Relaxed structures from a DFT study of AlN (P63mc) with Y on 2.78% of the Al sites (1.3×10²¹ cm⁻³); periodic array of neutral dopants, at the undoped r2SCAN lattice

They can include metastable forms, forms that only their symmetry keeps from distorting, and reference structures, such as a clean host or a free molecule. Many lattices were held, and may come from another functional.

A doped cell (35 Al, 36 N and 1 Y atoms), relaxed in r2SCAN on the undoped crystal's lattice:
72
Lattice="4.6606 -8.0724 0 -9.3212 0 0 0 0 -9.9581" pbc="T T T"
Al -1.511 -6.295 -9.955
Al 1.51 -6.295 -9.955
Al 0 -3.588 -9.954
Al -6.222 -3.543 -9.955
Al -3.1 -3.543 -9.955
Al -7.732 -0.927 -9.954
Al -1.589 -0.927 -9.955
N 0 -3.588 -8.059
N -4.661 -0.897 -8.061
N -1.562 -6.283 -8.047
N 1.561 -6.284 -8.047
N -6.207 -3.593 -8.046
N -3.115 -3.593 -8.047
N -7.768 -0.888 -8.046
N -1.554 -0.888 -8.047
N -4.661 -6.279 -7.787
Al 0 -7.18 -7.466
Al -1.554 -4.485 -7.467
Al 1.553 -4.485 -7.467
Al -6.211 -1.792 -7.466
Al -3.111 -1.792 -7.466
Al 0 -1.794 -7.467
Al -3.089 -7.187 -7.378
Al 3.088 -7.187 -7.378
Al -4.661 -4.463 -7.378
N 0 -7.18 -5.574
N -1.55 -4.483 -5.573
N 1.55 -4.483 -5.573
N -6.211 -1.792 -5.574
N -3.111 -1.792 -5.574
N 0 -1.799 -5.572
N -3.089 -7.187 -5.493
N 3.088 -7.187 -5.494
N -4.661 -4.464 -5.494
Al -4.661 -6.279 -4.955
Al -1.535 -6.271 -4.969
Al 1.535 -6.271 -4.969
Al -6.231 -3.576 -4.969
Al -3.091 -3.576 -4.969
Al 0 -3.588 -4.972
Al -7.766 -0.918 -4.969
Al -4.661 -0.897 -4.974
Al -1.556 -0.918 -4.969
N -1.53 -6.264 -3.091
N 1.53 -6.264 -3.091
N -6.239 -3.576 -3.091
N -3.083 -3.576 -3.091
N 0 -3.588 -3.069
N -7.769 -0.925 -3.09
N -4.661 -0.897 -3.072
N -1.552 -0.925 -3.091
N -4.661 -6.279 -3.005
Al -3.055 -7.206 -2.535
Al 0 -7.174 -2.478
Al 3.056 -7.206 -2.535
Al -1.552 -4.484 -2.483
Al 1.552 -4.484 -2.483
Al -4.661 -4.426 -2.535
Al -6.216 -1.795 -2.478
Al -3.106 -1.795 -2.479
Al 0 -1.796 -2.483
N -2.895 -7.299 -0.682
N 2.895 -7.298 -0.682
N -4.661 -4.241 -0.682
N 0 -7.18 -0.585
N -1.561 -4.489 -0.576
N 1.56 -4.489 -0.576
N -6.211 -1.793 -0.585
N -3.11 -1.793 -0.586
N 0 -1.786 -0.576
Y -4.661 -6.279 -0.028
Al -4.661 -0.897 -0.006
